Calculated properties

## Ga3In2P5 in R3m, pressurized to 2 GPa
PET-OMAD-S (machine-learned potential) results
remark: without LO-TO splitting
maximum zone-center phonon frequency (no LO-TO splitting): 377 1/cm

## Ba2BiTaO6 in I4/m, +1.2% uniaxial strain along [001]
DFT (r2SCAN) results
remark: without LO-TO splitting
maximum zone-center phonon frequency (no LO-TO splitting): 769 1/cm

## tungstia in P4/nmm, (001) biaxial strain, ε = -1%
DFT-PBE results
remark: without LO-TO splitting
maximum zone-center phonon frequency (no LO-TO splitting): 1060 1/cm

## LiCdAuSn in F-43m
PET-MAD-S 1.6 (machine-learned potential) results
remark: without LO-TO splitting
maximum zone-center phonon frequency (no LO-TO splitting): 256 1/cm

## Al2NiPt in P4/mmm, under +2.25% shear between [010] and [001]
optB88-vdW results
remark: without LO-TO splitting
maximum zone-center phonon frequency (no LO-TO splitting): 371 1/cm

## Sn2CSi5 in P-42m
SevenNet-0 (machine-learned potential) results
remark: without LO-TO splitting
maximum zone-center phonon frequency (no LO-TO splitting): 585 1/cm

## ilmenite-type ZnSnO3 in R-3, +0.5% biaxial strain in the (0001) plane
PET-OMat-S (machine-learned potential) results
remark: without LO-TO splitting
maximum zone-center phonon frequency (no LO-TO splitting): 579 1/cm

## manganous bromide in P42/mnm
vdW-DF-C09 results
remark: not the ground state; without LO-TO splitting
maximum zone-center phonon frequency (no LO-TO splitting): 203 1/cm

## niobium monophosphide in I41md
DFT (LDA) results
remark: without LO-TO splitting
maximum zone-center phonon frequency (no LO-TO splitting): 396 1/cm
experimental value: highest zone-centre phonon = 389.2 cm⁻¹ (non-centrosymmetric body-centred tetragonal (NbAs type), single crystal, 300 K, polarized micro-Raman)

## indium(II) telluride in I4/mcm
DFT-PBEsol results
remark: without LO-TO splitting
maximum zone-center phonon frequency (no LO-TO splitting): 184 1/cm

## DyCdSrSbO6 in F-43m
MACE-MPA-0 (machine-learned potential) results
remark: without LO-TO splitting
maximum zone-center phonon frequency (no LO-TO splitting): 780 1/cm

## SiGe in P63mc, (0001) biaxial strain, ε = -1.5%
PET-OMat-S (machine-learned potential) results
remark: without LO-TO splitting
maximum zone-center phonon frequency (no LO-TO splitting): 488 1/cm
experimental value: Si0.5Ge0.5 (diamond-type random alloy, Fd-3m): highest zone-centre phonon = 490 cm⁻¹ (film, 300 K, Raman scattering)

## NiPdSi in F-43m
DFT-PBEsol results
remark: without LO-TO splitting
maximum zone-center phonon frequency (no LO-TO splitting): 297 1/cm

## WMoS2Te2 in P-6m2
r2SCAN+rVV10 results
remark: without LO-TO splitting
maximum zone-center phonon frequency (no LO-TO splitting): 406 1/cm

## Zn3HgS4 in P3m1
DFT-PBE results
remark: without LO-TO splitting
maximum zone-center phonon frequency (no LO-TO splitting): 321 1/cm

## In4PAs2Sb in Cm
PET-OMAD-S (machine-learned potential) results
remark: without LO-TO splitting
maximum zone-center phonon frequency (no LO-TO splitting): 299 1/cm

## Fe5Co2Pd3 in P4/mmm
MACE-MPA-0 (machine-learned potential) results
remark: without LO-TO splitting
maximum zone-center phonon frequency (no LO-TO splitting): 229 1/cm

## ZrHfN2 in P4/mmm, (001) biaxial strain, ε = -3%
BLYP results
remark: without LO-TO splitting
maximum zone-center phonon frequency (no LO-TO splitting): 551 1/cm

## rutile SnO2 in P42/mnm, +0.75% uniaxial strain along [100]
DFT-PBE results
remark: without LO-TO splitting
maximum zone-center phonon frequency (no LO-TO splitting): 683 1/cm
experimental value: unstrained SnO2 (rutile, P42/mnm): highest zone-centre phonon = 782 cm⁻¹ (single crystal, B2g, Raman active)

## TiInO3 in Pm-3m
DFT (r2SCAN) results
remark: without LO-TO splitting
maximum zone-center phonon frequency (no LO-TO splitting): 534 1/cm

## GaInS2 in P-6m2, +4.5% equibiaxial strain in (0001), other strain components zero
r2SCAN+rVV10 results
remark: without LO-TO splitting
maximum zone-center phonon frequency (no LO-TO splitting): 311 1/cm

## 2H-stannic sulfide
PET-OMat-S+D3(BJ) (machine-learned potential) results
remark: without LO-TO splitting
maximum zone-center phonon frequency (no LO-TO splitting): 336 1/cm
experimental value: highest zone-centre phonon = 339 cm⁻¹ (single crystal, room-temperature far-infrared reflectivity)

## MoW in R-3m, pressurized to 3 GPa
DFT-PBEsol results
remark: without LO-TO splitting
maximum zone-center phonon frequency (no LO-TO splitting): 235 1/cm

## BN in F-43m, +2.4% uniaxial strain along [110]
DFT-PBE results
remark: without LO-TO splitting
maximum zone-center phonon frequency (no LO-TO splitting): 1033 1/cm
experimental value: unstrained BN (zinc blende (cubic), F-43m): highest zone-centre phonon = 1056 cm⁻¹ (Raman scattering)

## AlInMgO4 in R3m, pressurized to 1.5 GPa
DFT-PBE results
remark: without LO-TO splitting
maximum zone-center phonon frequency (no LO-TO splitting): 695 1/cm

## SnSiC2 in P63mc, -2.4% equibiaxial strain in (0001), other strain components zero
PET-OMAD-S+D3(BJ) (machine-learned potential) results
remark: without LO-TO splitting
maximum zone-center phonon frequency (no LO-TO splitting): 923 1/cm

## theta-CuGa2 in P4/mmm, -1.5% biaxial strain in the (001) plane
MACE-MPA-0 (machine-learned potential) results
remark: without LO-TO splitting
maximum zone-center phonon frequency (no LO-TO splitting): 198 1/cm

## Al3MgB8 in Pmmm
DFT (r2SCAN) results
remark: without LO-TO splitting
maximum zone-center phonon frequency (no LO-TO splitting): 975 1/cm

## indium(II) sulfide, isolated sheet
MACE-MPA-0 (machine-learned potential) results
remark: without LO-TO splitting
maximum zone-center phonon frequency (no LO-TO splitting): 283 1/cm

## HfTiO4 in I-4m2, +1% biaxial strain in the (001) plane
DFT-PBEsol results
remark: without LO-TO splitting
maximum zone-center phonon frequency (no LO-TO splitting): 660 1/cm

## MoSSe, isolated sheet, isotropic in-plane strain of -1.5%
PET-OMat-S (machine-learned potential) results
remark: without LO-TO splitting
maximum zone-center phonon frequency (no LO-TO splitting): 420 1/cm

## Ga4TeSeS2 in P3m1, (0001) biaxial strain, ε = -2.4%
PBE+D3(BJ) results
remark: without LO-TO splitting
maximum zone-center phonon frequency (no LO-TO splitting): 345 1/cm